DFT results

Task: estimate the AM05 result for orthorhombic BaZn₂As₂.
Answer: cell length a 9.910 Å, b 4.221 Å and unit-cell parameter c 10.780 Å
Experiment gives it a = 10.01, b = 4.246, c = 10.91 Å (diffraction, on the paper's own axes).

Task: estimate the HSE06 hybrid DFT result for tetragonal TlAgTe₂ (I4̄m2, #119).
Answer: cell length a 3.525 Å and unit-cell parameter c 18.968 Å
As measured, TlAgTe2 (I-4m2) has a = 3.92, c = 15.22 Å (298 K).

Task: estimate the DFT (PBE) result for triclinic La₄Cu₆MnS₁₀ (P1̄, #2).
Answer: cell length a 6.625 Å, b 7.312 Å, unit-cell parameter c 8.845 Å, lattice angle α 83.41 °, ∠(a, c) 74.33 ° and unit cell angle ∠(a, b) 89.71 °

Q: What does revPBE give for brownmillerite Ca₂Fe₂O₅?
A: The cell length a is 5.530 Å, the b is 14.953 Å and the unit-cell parameter c is 5.628 Å.
Experiment gives it a = 5.425, b = 14.769, c = 5.598 Å (diffraction, on the paper's own axes).

Q: What does r2SCAN meta-GGA give for monoclinic NaAsS₂ (P2₁/c, #14)?
A: The cell length a is 5.841 Å, the b is 11.533 Å, the unit-cell parameter c is 5.598 Å and the ∠(a, c) is 90.17 °.

Task: estimate the PBE0 result for CeCoIn5 (P4/mmm).
Answer: cell length a 4.698 Å and unit-cell parameter c 7.542 Å
In experiments on it, a = 4.601, c = 7.54 Å (tetragonal).

Q: What does BEEF-vdW give for triclinic NbI₅ (P1̄, #2)?
A: The cell length a is 7.532 Å, the b is 8.155 Å, the unit-cell parameter c is 10.959 Å, the lattice angle α is 109.62 °, the ∠(a, c) is 91.40 ° and the unit cell angle ∠(a, b) is 115.74 °.
In the lab, it shows a = 7.591, b = 10.322, c = 6.977 Å (X-ray diffraction, on the paper's own axes).

Q: What does r2SCAN meta-GGA give for rock-salt LaP (Fm-3m)?
A: The cell length a is 6.071 Å.
Experimentally, LaP (Fm-3m) has a = 6.025 Å (NaCl type).

Task: estimate the r2SCAN+D4 result for γ-Ni₃₁Si₁₂.
Answer: cell length a 6.576 Å and unit-cell parameter c 12.112 Å
Experiment gives Ni31Si12 (P321) a = 6.667, c = 12.277 Å (γ, Ni31Si12 type).

Task: estimate the LAK result for Ba4Cu3Ge20 (Pm-3n).
Answer: cell length a 10.890 Å
Measurements on Ba4Cu3Ge20 (Pm-3n) find a = 10.676 Å (diffraction).

Q: What does r2SCAN+D3 give for monoclinic KInS₂ (C2/c, #15)?
A: The cell length a is 10.994 Å, the b is 10.992 Å, the unit-cell parameter c is 14.983 Å and the ∠(a, c) is 101.72 °.

Task: estimate the r2SCAN meta-GGA result for orthorhombic KGaSnSe₄ (I222, #23).
Answer: cell length a 6.465 Å, b 8.318 Å and unit-cell parameter c 8.302 Å

Task: estimate the PBE0 result for pyrite-type NiSe₂.
Answer: cell length a 6.087 Å
In the lab, it shows a = 5.96 Å (pyrite).

Q: What does OFR2 give for orthorhombic Cu₂MgSiS₄ (Pmn2₁, #31)?
A: The cell length a is 7.509 Å, the b is 6.369 Å and the unit-cell parameter c is 6.146 Å.
In the lab, it shows a = 7.563, b = 6.448, c = 6.179 Å (single crystal, single-crystal X-ray diffraction, on the paper's own axes).

Q: What does rev-vdW-DF2 give for orthorhombic Ca₁₀Ge₁₆B₆O₅₁ (Pba2, #32)?
A: The cell length a is 15.173 Å, the b is 26.469 Å and the unit-cell parameter c is 4.744 Å.

Task: estimate the SCAN result for B1 YbTe.
Answer: cell length a 6.235 Å
In experiments on it, a = 6.34 Å (NaCl type).